Calculated properties

rigid-ion Morse (force field) gives GeSn₂SiO₈ (space group No. 10) a bulk modulus of 253 GPa.
r2SCAN gives a (101̄0)-oriented surface of Nb₂AlC MAX phase (space group No. 194) (d_slab = 10.8 Å) a density of states within about 0.2 eV of the Fermi level of 0.548 states/eV per atom.
PBEsol gives rock salt scandium monophosphide (space group No. 225) (remark: doubtful: it includes the strain energy of another functional's geometry) an energy of formation of -1.54 eV/atom. In the lab, it shows a formation enthalpy of -343 kJ/mol (298 K, Knudsen effusion at 1767-2209 K).
PBEsol gives the (010) surface of HfZrSi2 (space group P21/c) (13.8 Å film) a computed band gap of 0.00 eV.
PBE+U gives a (001)-oriented surface of rutile-type vanadium difluoride (d_slab = 8.2 Å) a largest spin moment on one atom of 2.670 μB.
SevenNet-0+D3(BJ) (machine-learned potential) gives stannic sulfide (SnS₂) (space group No. 205) a volume of 21.3 Å³/atom.
LAK predicts that nitrogen at the oxygen position in BaSrNb₂O₆ (space group No. 139) (1/18 substitution) has a density of states within about 0.4 eV of the Fermi level of 0.229 states/eV per atom.
PBE gives a (111)-oriented surface of Cu3Au-type VPt₃ (d_slab = 4.5 Å) a net moment of 0.11 μB/atom.
PBE+D3(BJ) predicts that cadmium at the indium position (next to 1 In and 3 Te) in In₃GaTe₂Se₂ (space group No. 156) (1/12 substitution) has a lattice constant a of 4.130 Å, a lattice constant c of 16.40 Å, a mean distance from the doped site to its 4 nearest neighbours of 2.774 Å and a change in volume per atom of -0.971 %.
LAK predicts that neutral interstitial lithium in rutile titanium(IV) oxide (supercell of 24 atoms, under oxygen-rich conditions) (remark: doubtful: it includes the strain energy of another functional's geometry) has a defect formation energy of -0.76 eV.
r2SCAN gives PdNi₂ (space group No. 164) a net moment of 0.62 μB/atom.
PBEsol gives a (010)-oriented surface of Al₃GaP₄ (space group No. 8) (d_slab = 3.9 Å) an electron affinity of 3.86 eV.